cotunnite-type PbBr2 (Pnma) by PBE+D3 → volume 30.4 Å³/atom; vs experiment: volume = 30.32 Å³/atom (diffraction)
A15 Ti3Ir (Pm-3n) by DFT (LDA) → volume 14.8 Å³/atom; vs experiment: volume = 15.64 Å³/atom (diffraction)